Calculated properties

| Formula | Space group | System | Functional | Remark | Result | observed |
|---|---|---|---|---|---|---|
| Sn2NiAg | P-3m1 | - | DFT (PBE) | - | average volume per atom 20.4 Å3/atom | - |
| Mg3PAs | Pmm2 | +2% biaxial strain in the (001) plane | DFT (PBEsol) | - | unit-cell parameter a 4.316 Å; unit-cell edge length b 4.421 Å; c lattice constant 6.130 Å; density 2.539 g/cc; mean nearest-neighbour (NN) spacing 2.631 Å; shortest center-to-vertex distance in the P coordination polyhedron 2.606 Å | - |
| Pt2VSe4Te2 | P-3m1 | +2% biaxial strain in the (0001) plane, other dimensions held | PBE+D3(BJ) | - | density of states within about 0.2 eV of the Fermi energy 0.542 states/eV per atom; degree of spin polarisation around EF 69.95 %; largest atomic spin magnetic moment 1.694 Bohr magnetons; total energy per atom referenced to zero strain 9.823 meV per atom; mean in-plane stress (negative in compression) 3.494 GPa | - |
| InGaO3 | Cm | - | GW (G₀W₀@PBE) | - | calculated lowest direct bandgap 2.873 eV | InGaO3 (β-Ga2O3 type, C2/m): band gap 3.3 eV (approximate) |
| AlP | Pa-3 | - | DFT (PBEsol) | - | K0 86 GPa | AlP (F-43m): bulk modulus 95 GPa |
| ordered In0.5Ga0.5Se | P-6m2 | - | PBE+D3(BJ) | - | average volume per atom 26.8 Å3/atom | - |
| ordered Ga0.5In0.5As0.5Sb0.5 | P3m1 | - | DFT-LDA | - | density 5.728 g/cc; mean nearest-neighbour (NN) spacing 2.530 Å; unit-cell parameter a 4.261 Å; c lattice constant 7.028 Å; ⟨d⟩ from the In site to its 4 NNs 2.662 Å | - |
| PbTlI3 | Cmcm | - | r2SCAN meta-GGA | without LO-TO splitting | highest-frequency Γ mode without LO–TO splitting 105 1/cm | - |
| layered hexagonal AlN | - | - | GW (G₀W₀@PBE) | - | calculated VBM–CBM gap 4.77 eV | AlN (wurtzite, P63mc): band gap 6.2 eV (300 K, direct) |
| Hf2ScAuO6 | Pmm2 | - | DFT (PBEsol) | - | average volume per atom 13.7 Å3/atom | - |
| ordered PbS0.25Se0.75 | P4/mmm | - | DFT (PBEsol) | - | average volume per atom 27.8 Å3/atom | - |
| MnCa2B2O6 | P21/c | - | PBE+U | - | net magnetization 0.00 μB per atom | - |
| Co3Hf3Ge2Si | P-6 | - | DFT (PBEsol) | - | average volume per atom 14.5 Å3/atom | - |
| ordered Cd0.25Zn0.75Se | P-43m | - | MACE-MPA-0+D3(BJ) (machine-learned potential) | - | K0 59 GPa | - |
| ordered In0.5Al0.5Sb | R3m | -1% uniaxial strain along [0001] | DFT (PBE) | - | average volume per atom 33.0 Å3/atom | - |
| Heusler InNi2Sc | - | - | PET-OMat-S (machine-learned potential) | - | K0 122 GPa | - |
| PdCs2C2 | P-3m1 | - | r2SCAN meta-GGA | - | Hill shear modulus 12.30 GPa; E_VRH 32.67 GPa; elastic constant C11 33.54 GPa; elastic constant C12 17.89 GPa; elastic constant C13 10.05 GPa | - |
| rock salt BAs | - | - | PET-OMAD-S (machine-learned potential) | - | ΔHf 0.79 eV atom⁻¹ | - |
| Ga2W3Hf3 | R32 | +1% biaxial strain in the (0001) plane | DFT (PBE) | - | out-of-plane strain normal to (0001) -1.089 % | - |
| ordered Ge0.1Sn0.9 | R3m | - | GFN1-xTB (tight binding) | - | K0 59 GPa | - |
| NbP | I41md | - | SevenNet-0 (machine-learned potential) | without LO-TO splitting | highest-frequency Γ mode without LO–TO splitting 308 1/cm | highest zone-centre phonon 391 cm⁻¹ (single crystal, Raman at room temperature) |
| Sn5STe4 | I4/mmm | -0.5% biaxial strain in the (001) plane | DFT (PBE) | - | unit-cell parameter a 4.451 Å; c lattice constant 31.47 Å; density 6.053 g/cc; mean nearest-neighbour (NN) spacing 3.063 Å; shortest center-to-vertex distance in the Te coordination polyhedron 3.129 Å; longest Te–neighbour distance in the first coordination sphere 3.337 Å | - |
| CoPtNi | P3m1 | - | DFT (PBEsol) | - | unit-cell parameter a 2.621 Å; c lattice constant 6.201 Å; density 14.08 g/cc; mean nearest-neighbour (NN) spacing 2.484 Å | - |
| CsCl-type CsAu | Pm-3m | - | DFT (PBE) | without LO-TO splitting | highest-frequency Γ mode without LO–TO splitting 48 1/cm | - |
| CuRu2 | P4/mmm | - | DFT (PBE) | - | ΔHf 1.07 eV atom⁻¹ | - |
| ordered BiSbS1.5Te1.5 | Cm | +1% biaxial strain in the (010) plane | DFT-LDA | - | hole effective mass (harmonic mean over directions) 0.189 m_e | - |
| ordered Cd0.5Zn0.5O | P-4m2 | +1% biaxial strain in the (100) plane | DFT (PBE) | - | c lattice constant 5.018 Å; density 5.924 g/cc; mean nearest-neighbour (NN) spacing 2.075 Å; shortest center-to-vertex distance in the Cd coordination polyhedron 2.228 Å; longest Cd–neighbour distance in the first coordination sphere 2.229 Å; out-of-plane strain normal to (100) -1.022 % | - |
| Ta2O5 | Pmm2 | +2% biaxial strain in the (001) plane | PET-MAD-S 1.6 (machine-learned potential) | - | average volume per atom 12.8 Å3/atom | unstrained Ta2O5 (Pmmm): volume 12.73 Å³/atom (diffraction) |
| MgPbO2 | - | sheet, +1% biaxial strain in its plane | DFT (PBEsol) | doubtful | VBM depth below vacuum 4.30 eV | - |
| ZrS2 | P21/c | +1.5% uniaxial strain along [001] | r2SCAN meta-GGA | - | calculated lowest direct bandgap 1.212 eV | - |
| NiAs-type MoN | - | at 5 GPa | PET-OMat-S (machine-learned potential) | - | average volume per atom 9.9 Å3/atom | MoN (P63mc) at ambient pressure: volume 10.01 Å³/atom (diffraction) |
| MgI2 | - | 2D slab | HSE06 hybrid DFT | - | VBM depth below vacuum 7.40 eV | - |